PBEsol predicts that Heusler AlPd2Zr (+3% (001) biaxial strain, out-of-plane dimension fixed) (remark: without LO-TO splitting) has a highest optical phonon frequency at Γ of 225 cm⁻¹.

r2SCAN+D3(BJ) gives 1T-platinum diselenide (+0.75% shear deformation between [11-20] and [0001]) a lowest optical-branch frequency at the BZ center (negative for an imaginary mode) of 176.7 cm⁻¹.

WC predicts that AuRb5O2Te (P4/mmm, no. 123) (remark: doubtful) has a directionally averaged hole effective mass (harmonic mean) of 2.102 m0.

PBEsol predicts that Bi2Hf3 (R-3m, no. 166) has a density of states N(E) averaged over approximately EF ± 0.2 eV of 0.552 states/eV per atom, a Voigt–Reuss–Hill shear modulus of 41.62 GPa, a modulus of elasticity (Hill average) of 107.5 GPa, a stiffness matrix element C11 of 142.2 GPa, a stiffness matrix element C12 of 54.56 GPa and a stiffness matrix element C13 of 57.62 GPa.

r2SCAN gives Zn2Au2Pd (R-3m, no. 166) (-1% equibiaxial strain in (0001)) a V/N of 15 A^3/atom.

optPBE-vdW gives TaNSe (R-3m, no. 166) a formation energy from the elements of -1.0 eV/atom.

LDA predicts that Ba3PtO4 (I4/mmm) (+1% biaxial strain in the (001) plane) (remark: without LO-TO splitting) has a highest optical phonon frequency at Γ of 625 cm⁻¹.

PBEsol gives Cs2GeS3 (C2/m, no. 12) an incompressibility of 15 GPa.

r2SCAN+SOC predicts that Nb2W3Ta4 (P-3m1) has a formation energy from the elements of -0.1 eV/atom.

HSE06 predicts that Cu4RhSc (F-43m, no. 216) (in the TiRhCu4 lattice) has a computed band gap Eg of 0.0 eV.

In experiments on unstrained Ru2SrO6 (P-31m), the band gap is 0.4 eV (single crystal, 10 K, Ru L3 RIXS). GAM predicts that Ru2SrO6 (P-31m, no. 162) (+0.8% equibiaxial strain in (10-10)) has a computed band gap Eg of 0.0 eV.

r2SCAN predicts that Ni4Co (Immm, no. 71) has a magnetization M of 0.9 μB per atom.

PBEsol gives TaTlBa2O6 (Fm-3m, no. 225) (remark: without LO-TO splitting) a highest optical phonon frequency at Γ of 802 cm⁻¹.

HSE06 gives GaIr2TiLa (I-4m2, no. 119) an incompressibility of 145 GPa.

r2SCAN gives HgZn2YMg (I-4m2, no. 119) a V/N of 20 A^3/atom.

In the lab, unstrained Mg2SiO4 (Fd-3m) shows a highest zone-centre phonon of 834 cm⁻¹ (Raman). r2SCAN+D3(BJ) gives ringwoodite (magnesium orthosilicate) (-3.6% equibiaxial strain in (001)) (remark: without LO-TO splitting) a highest optical phonon frequency at Γ of 896 cm⁻¹.

PBEsol gives ZrTi2O (Imma) (remark: doubtful: the cells may differ in a second way, such as a distortion that only some of them made, so their differences needn't come from the stated change) a formation energy from the elements of -1.5 eV/atom.

PBEsol gives In4Co (I4/mmm, no. 139) a computed band gap Eg of 0.0 eV.

HSEsol gives GaNiCo2 (F-43m, no. 216) a density of states N(E) averaged over approximately EF ± 0.2 eV of 0.458 states/eV per atom, a spin polarisation near the Fermi level of -42.48 % and a maximum site-projected spin moment of 1.927 Bohr magnetons.

When ZrSi2 (Cmcm) at ambient pressure is measured, the volume is 16.79 Å³/atom (diffraction). HSE06 predicts that ZrSi2 (Cmcm) (at 6 GPa) has a V/N of 16 A^3/atom.

LDA predicts that Ni4Cr (I4/m, no. 87) has a density of states N(E) averaged over approximately EF ± 0.4 eV of 1.275 states/eV per atom.

HSE06 gives GaBP2 (P-4m2) (+1.6% uniaxial strain along [100], other dimensions held) a computed Eg^dir of 1.378 eV.

r2SCAN predicts that LuCu4In (F-43m) has a density of states N(E) averaged over approximately EF ± 0.2 eV of 0.102 states/eV per atom, a Voigt–Reuss–Hill shear modulus of 62.36 GPa, a modulus of elasticity (Hill average) of 159.7 GPa, a stiffness matrix element C11 of 191.2 GPa, a stiffness matrix element C12 of 86.45 GPa and a stiffness matrix element C44 of 70.07 GPa.

PBEsol predicts that AlGaTi2 (Fm-3m, no. 225) (remark: doubtful: the cell is unstable against strain in DFT) has a stiffness matrix element C11 of 55.18 GPa, a stiffness matrix element C12 of 153.5 GPa and a stiffness matrix element C44 of 58.20 GPa.